When orthorhombic Fe₃PtPd₂Ni₂ in Amm2 is calculated with DFT-PBEsol, the cell length a is 2.632 Å, the unit-cell edge length b is 14.77 Å, the c-axis lattice parameter is 5.194 Å, the volumetric mass density is 11.40 g/cm^3, the avg. NN distance r_NN is 2.513 Å and the minimum first-shell distance around Fe is 2.449 Å.
We ran DFT-r2SCAN on NiPtTe10 in C2/m (+2% biaxial strain in the (001) plane) and found that its cell length a is 10.62 Å, its unit-cell edge length b is 8.303 Å, its c-axis lattice parameter is 9.834 Å, its volumetric mass density is 6.989 g/cm^3, its avg. NN distance r_NN is 2.723 Å and its minimum first-shell distance around Ni is 2.589 Å.
When monoclinic Mo₄Rh₈Co₃Ni in Cm is calculated with DFT-r2SCAN, the cell length a is 10.72 Å, the unit-cell edge length b is 8.567 Å, the c-axis lattice parameter is 5.377 Å, the volumetric mass density is 11.20 g/cm^3, the avg. NN distance r_NN is 2.616 Å and the lattice parameter β (conventional cell) is 120.0 °.
We ran r²SCAN+rVV10 on rhombohedral SnGeO₃ in R-3 and found that its cell length a is 4.932 Å, its c-axis lattice parameter is 20.72 Å, its volumetric mass density is 5.462 g/cm^3, its avg. NN distance r_NN is 1.939 Å, its minimum first-shell distance around O is 1.889 Å and its first-shell O bond distance (max.) is 1.889 Å.
When rhombohedral In₃GaSe₄ in R3m is calculated with HSE06+D3, the cell length a is 3.953 Å, the c-axis lattice parameter is 50.95 Å, the volumetric mass density is 5.274 g/cm^3, the avg. NN distance r_NN is 2.596 Å, the minimum first-shell distance around In is 2.620 Å and the first-shell In bond distance (max.) is 2.783 Å.
When Ca2ZnNSb in P21/m is calculated with DFT-HSE06, the cell length a is 6.953 Å, the unit-cell edge length b is 4.025 Å, the c-axis lattice parameter is 8.289 Å, the volumetric mass density is 4.233 g/cm^3, the avg. NN distance r_NN is 2.250 Å and the lattice parameter β (conventional cell) is 108.0 °.
We ran r²SCAN+D3(BJ) on rhombohedral SrPtCl₆ in R-3m (remark: doubtful) and found that its cell length a is 9.680 Å.
When tetragonal Sc₄ZrCd₅ in P4/mmm is calculated with DFT-r2SCAN, the cell length a is 3.508 Å, the c-axis lattice parameter is 17.68 Å, the volumetric mass density is 6.357 g/cm^3 and the avg. NN distance r_NN is 3.038 Å.
When orthorhombic LaZn₂GaAl in Imm2 (-0.5% biaxial strain in the (001) plane) is calculated with DFT-r2SCAN, the cell length a is 4.223 Å, the unit-cell edge length b is 4.239 Å, the c-axis lattice parameter is 10.90 Å, the volumetric mass density is 6.238 g/cm^3, the avg. NN distance r_NN is 2.665 Å and the minimum first-shell distance around Al is 2.554 Å.
When ScAgSe2 in R-3m is calculated with DFT-r2SCAN, the cell length a is 3.930 Å, the c-axis lattice parameter is 19.75 Å, the volumetric mass density is 5.859 g/cm^3 and the avg. NN distance r_NN is 2.767 Å. Experimentally, ScAgSe2 (orthorhombic, AgErSe2 type, P212121) has a density of 5.33 g/cm³ (X-ray density).
When tetragonal FeCo₃Ni₁₂ in P4/mmm is calculated with DFT-PBEsol, the cell length a is 3.466 Å, the c-axis lattice parameter is 13.89 Å, the volumetric mass density is 9.320 g/cm^3 and the avg. NN distance r_NN is 2.448 Å.
We ran DFT-PBEsol on monoclinic Ca₂Co₂N₃ in C2/m (at 20 GPa) and found that its cell length a is 9.539 Å, its unit-cell edge length b is 3.114 Å, its c-axis lattice parameter is 5.306 Å, its volumetric mass density is 5.275 g/cm^3, its avg. NN distance r_NN is 1.937 Å and its minimum first-shell distance around Co is 1.792 Å.
We ran DFT-PBEsol on monoclinic HfMnAu₆ in C2/m (+3.6% uniaxial strain along [010]) and found that its cell length a is 8.777 Å, its unit-cell edge length b is 4.288 Å, its c-axis lattice parameter is 8.264 Å, its volumetric mass density is 17.16 g/cm^3, its avg. NN distance r_NN is 2.801 Å and its minimum first-shell distance around Hf is 2.849 Å.
We ran HSE06+D3 on monoclinic C₂H₁₂F₆N₆Ti in C2/m (-1.2% biaxial strain in the (001) plane) and found that its cell length a is 12.68 Å, its unit-cell edge length b is 7.250 Å, its c-axis lattice parameter is 6.127 Å, its volumetric mass density is 1.823 g/cm^3, its avg. NN distance r_NN is 1.246 Å and its minimum first-shell distance around Ti is 1.867 Å.
We ran DFT-r2SCAN on Y2C3 in I-43d (at 8 GPa) and found that its cell length a is 8.089 Å, its volumetric mass density is 5.367 g/cm^3, its avg. NN distance r_NN is 1.784 Å, its minimum first-shell distance around Y is 2.464 Å, its first-shell Y bond distance (max.) is 2.771 Å and its ΔV/V is -5.502 %. Experiment gives Y2C3 (I-43d) at ambient pressure a = 8.234 Å. Experiment gives Y2C3 (Pu2C3 type, I-43d) a density of 5.09 g/cm³ (X-ray density; prepared at 70 kbar, 1300 C, X-ray diffraction).
When Sc2Ni2Ge3 in Cmcm is calculated with DFT-r2SCAN, the cell length a is 3.935 Å, the unit-cell edge length b is 17.03 Å, the c-axis lattice parameter is 6.564 Å, the volumetric mass density is 6.421 g/cm^3 and the avg. NN distance r_NN is 2.480 Å.
When HfTaW6S12Se4 in Imm2 (at 0.5 GPa) is calculated with r²SCAN+D3(BJ), the cell length a is 3.247 Å, the unit-cell edge length b is 49.83 Å, the c-axis lattice parameter is 5.621 Å, the volumetric mass density is 7.901 g/cm^3, the avg. NN distance r_NN is 2.455 Å and the minimum first-shell distance around Se is 2.548 Å.
We ran r²SCAN+rVV10 on tetragonal WSbBi in I4/mmm (+1.6% uniaxial strain along [001]) and found that its cell length a is 3.236 Å, its c-axis lattice parameter is 29.79 Å, its volumetric mass density is 10.96 g/cm^3, its avg. NN distance r_NN is 2.880 Å, its minimum first-shell distance around Sb is 2.944 Å and its first-shell Sb bond distance (max.) is 3.236 Å.
We ran HSE06+D3 on triclinic C₁₂H₁₂N₂Te₂ in P-1 (at 3 GPa) and found that its cell length a is 6.437 Å, its unit-cell edge length b is 7.116 Å, its c-axis lattice parameter is 7.344 Å, its volumetric mass density is 2.658 g/cm^3 and its avg. NN distance r_NN is 1.213 Å.
When orthorhombic MgCdHgS₃ in Imm2 is calculated with DFT-HSE06, the cell length a is 4.132 Å, the unit-cell edge length b is 4.134 Å, the c-axis lattice parameter is 17.35 Å, the volumetric mass density is 4.859 g/cm^3 and the avg. NN distance r_NN is 2.504 Å.
When orthorhombic C₂N₂ (dicyanogen) in Pbca (-1% biaxial strain in the (001) plane) is calculated with HSE06+D3, the cell length a is 6.082 Å, the unit-cell edge length b is 7.098 Å, the c-axis lattice parameter is 6.398 Å, the volumetric mass density is 1.252 g/cm^3, the avg. NN distance r_NN is 1.153 Å and the minimum first-shell distance around N is 1.153 Å.
We ran DFT-r2SCAN on Ba2PtO2F2 in I4/mmm (-1.2% biaxial strain in the (110) plane) and found that its cell length a is 4.143 Å, its c-axis lattice parameter is 13.98 Å, its volumetric mass density is 7.471 g/cm^3, its avg. NN distance r_NN is 2.381 Å, its minimum first-shell distance around Ba is 2.614 Å and its first-shell Ba bond distance (max.) is 2.812 Å.
We ran DFT-HSE06 on orthorhombic tridymite (silicon dioxide) in C222₁ and found that its cell length a is 5.041 Å, its unit-cell edge length b is 8.886 Å, its c-axis lattice parameter is 8.346 Å, its volumetric mass density is 2.135 g/cm^3, its avg. NN distance r_NN is 1.605 Å and its minimum first-shell distance around O is 1.601 Å. As measured, it has a = 5.034, b = 8.755, c = 8.212 Å (diffraction, on the paper's own axes) and a density of 2.26 g/cm³ (α-tridymite).
When monoclinic C₁₂H₁₂S₄ in P2₁/c (at 4 GPa) is calculated with r²SCAN+D3(BJ), the cell length a is 5.901 Å, the unit-cell edge length b is 12.96 Å, the c-axis lattice parameter is 12.53 Å, the volumetric mass density is 1.975 g/cm^3, the avg. NN distance r_NN is 1.235 Å and the minimum first-shell distance around H is 1.086 Å.
We ran DFT-r2SCAN on monoclinic Mg₂Ni₂Si₃ in C2/m (-1% uniaxial strain along [100]) and found that its cell length a is 9.089 Å, its unit-cell edge length b is 3.773 Å, its c-axis lattice parameter is 6.286 Å, its volumetric mass density is 4.309 g/cm^3, its avg. NN distance r_NN is 2.368 Å and its minimum first-shell distance around Mg is 2.539 Å.
When monoclinic NbMoW₅ in Cm (-1.5% biaxial strain in the (001) plane) is calculated with DFT-r2SCAN, the cell length a is 7.691 Å, the unit-cell edge length b is 4.438 Å, the c-axis lattice parameter is 7.014 Å, the volumetric mass density is 16.51 g/cm^3, the avg. NN distance r_NN is 2.721 Å and the minimum first-shell distance around Nb is 2.732 Å.
When tetragonal TaNbRh₆ in P4/mmm (-1.5% biaxial strain in the (001) plane) is calculated with DFT-r2SCAN, the cell length a is 5.388 Å, the c-axis lattice parameter is 3.924 Å, the volumetric mass density is 12.99 g/cm^3, the avg. NN distance r_NN is 2.694 Å, the minimum first-shell distance around Rh is 2.694 Å and the first-shell Rh bond distance (max.) is 2.735 Å.
We ran r²SCAN+rVV10 on hexagonal VTe₂ (vanadium ditelluride) in P-6m2 (spins ferromagnetic) and found that its cell length a is 3.609 Å, its c-axis lattice parameter is 21.64 Å, its volumetric mass density is 6.249 g/cm^3 and its avg. NN distance r_NN is 2.712 Å.
When KBiSeTe in R3m is calculated with DFT-HSE06, the cell length a is 4.406 Å, the c-axis lattice parameter is 24.06 Å, the volumetric mass density is 5.598 g/cm^3 and the avg. NN distance r_NN is 3.105 Å.
When orthorhombic Pb₄SeS₃ in Cmmm is calculated with DFT-r2SCAN, the cell length a is 8.522 Å, the unit-cell edge length b is 12.05 Å, the c-axis lattice parameter is 4.262 Å, the volumetric mass density is 7.616 g/cm^3 and the avg. NN distance r_NN is 2.995 Å.
We ran DFT-PBEsol on NiTi in P31m (at 2 GPa) and found that its cell length a is 7.138 Å, its c-axis lattice parameter is 5.259 Å, its volumetric mass density is 6.863 g/cm^3, its avg. NN distance r_NN is 2.451 Å, its minimum first-shell distance around Ni is 2.406 Å and its first-shell Ni bond distance (max.) is 2.853 Å. Experimentally, NiTi (austenite, Pm-3m) at ambient pressure has a density of 6.45 g/cm³.
We ran DFT-r2SCAN on orthorhombic Ba₄NiAgO₈ in Cmmm (-2% uniaxial strain along [100]) and found that its cell length a is 5.638 Å, its unit-cell edge length b is 13.06 Å, its c-axis lattice parameter is 5.797 Å, its volumetric mass density is 6.564 g/cm^3, its avg. NN distance r_NN is 2.162 Å and its minimum first-shell distance around Ba is 2.646 Å.